When NaLiNb2O6 [R3] is calculated with optB88-vdW, the calculated energy band gap is 3.20 eV.

We ran HSE06@PBE on GaBiO4 [P3121] (biaxial ε_∥ = +1.5%, (0001) plane) and found that its calculated energy band gap is 2.40 eV.

When In3Ga2PAs4 [Imm2] (+2.25% shear strain between [001] and [010]) is calculated with PBE, the calculated energy band gap is 0.00 eV.

When Ru4PdNi3Si4 [Pm] (+1% uniaxial deformation along [010]) is calculated with PBEsol, the calculated energy band gap is 0.00 eV.

We ran GW (G₀W₀@PBE) on Janus SnSSe [P3m1] and found that its calculated energy band gap is 1.42 eV. Measurements on SnSSe (alloy, P-3m1) find a band gap of 1.59 eV (nanostructure, diffuse reflectance).

We ran HSE06@PBE on zirconium germanate (ZrGeO4) [P21/m] (under 6 GPa) and found that its calculated energy band gap is 5.54 eV.

We ran PBEsol on GaAl3AsSb3 [Cm] (-1% biaxial strain in the (100) plane) and found that its calculated energy band gap is 0.45 eV.

We ran PBEsol on Sc2In2GaN5 [Cm] (+1.5% shear strain between [100] and [010]) and found that its calculated energy band gap is 1.68 eV.

When WMoO6 [P4/nmm] is calculated with HSE06@PBE, the calculated energy band gap is 1.79 eV.

We ran GW (G₀W₀@PBE) on zinc blende ZnSe [F-43m] (under 3 GPa) and found that its calculated energy band gap is 2.33 eV. In the lab, ZnSe (F-43m) at ambient pressure shows a band gap of 2.6 eV (0 K).

We ran PBE+D3(BJ) on 6H-silicon carbide [P63mc] (initial structure: P63mc) and found that its calculated energy band gap is 2.02 eV. When it is measured, the band gap is 3.0 eV (6H, indirect).

When tantalum pentoxide (Ta2O5) [C2/m] (-1.6% uniaxial deformation along [010]) is calculated with rev-vdW-DF2, the calculated energy band gap is 3.28 eV. Experimentally, unstrained Ta2O5 (phase not stated) has a band gap of 3.85 eV (crystalline).

We ran PBE on MgZn5O6 [Cm] (biaxial ε_∥ = -0.75%, (001) plane) and found that its calculated energy band gap is 1.07 eV.

We ran HSE06 on GaBAs2 [P-4m2] (lattice parameters set to AlBAs2 values) and found that its calculated energy band gap is 1.05 eV.

We ran LDA on Rh2O3(II)-type indium oxide and found that its calculated energy band gap is 0.87 eV. In experiments on In2O3 (Ia-3), the band gap is 2.62 eV (single crystal, indirect forbidden, optical absorption).

When CoPd [Pm-3m] is calculated with AM05, the calculated energy band gap is 0.00 eV. Measurements on Pd0.5Co0.5 (alloy) find a band gap of 0 eV (metallic, no gap).

When MgHfTa2O8 [C2] (+1% uniaxial deformation along [001]) is calculated with PBEsol, the calculated energy band gap is 3.80 eV.

When InGaAlAs3 [Pmm2] (-0.75% uniaxial deformation along [001]) is calculated with PBE0, the calculated energy band gap is 2.03 eV.

When Cr2WMoN4 [P3m1] (P3m1 order with 14% unlike pairs) is calculated with PBE, the calculated energy band gap is 0.00 eV.

We ran HSE06 on MgSc2C2 [P-6m2] (biaxial ε_∥ = -1%, (0001) plane) and found that its calculated energy band gap is 0.61 eV.

We ran HSE03 on Pb3Hf2O7 [I4/mmm] and found that its calculated energy band gap is 2.86 eV.

When WMoSe2Te2 [P3m1] is calculated with rev-vdW-DF2, the calculated energy band gap is 0.51 eV.

We ran GW (G₀W₀@LDA) on HZO (HfZrO4) [P-4m2] (biaxial ε_∥ = +0.5%, (001) plane) and found that its calculated energy band gap is 6.01 eV.

When Cd3Se2Te [Immm] is calculated with HSE06, the calculated energy band gap is 0.00 eV.

We ran HSE06 on SrPbSbI [Pmm2] (lattice parameters set to SrPbAsI values) and found that its calculated energy band gap is 0.83 eV.

We ran HSE06 on SnCdSSe [Pmm2] and found that its calculated energy band gap is 0.93 eV.

We ran HSE06 on GeSi3 [Pmm2] (under 4 GPa) and found that its calculated energy band gap is 0.95 eV.

We ran GFN1-xTB (tight binding) on W2Mo2SeS7 [Cm] (biaxial ε_∥ = +1%, (100) plane) and found that its calculated energy band gap is 0.63 eV.

We ran HSE06@PBE on TlPbCl2Br [Pmma] (at 6 GPa) and found that its calculated energy band gap is 1.77 eV.

We ran rev-vdW-DF2 on ScGaN2 [R-3m] and found that its calculated energy band gap is 1.43 eV.

When cubic SrSnO3 [Pm-3m] is calculated with HSE06, the calculated energy band gap is 2.69 eV. Experiment gives SrSnO3 (Pnma) a band gap of 3.9 eV (powder, 295 K, UV-Vis-NIR reflectance).

We ran PBE0 on HfSn3O8 [Pm] (+1.6% uniaxial strain along [100], other dimensions held) and found that its calculated energy band gap is 4.50 eV.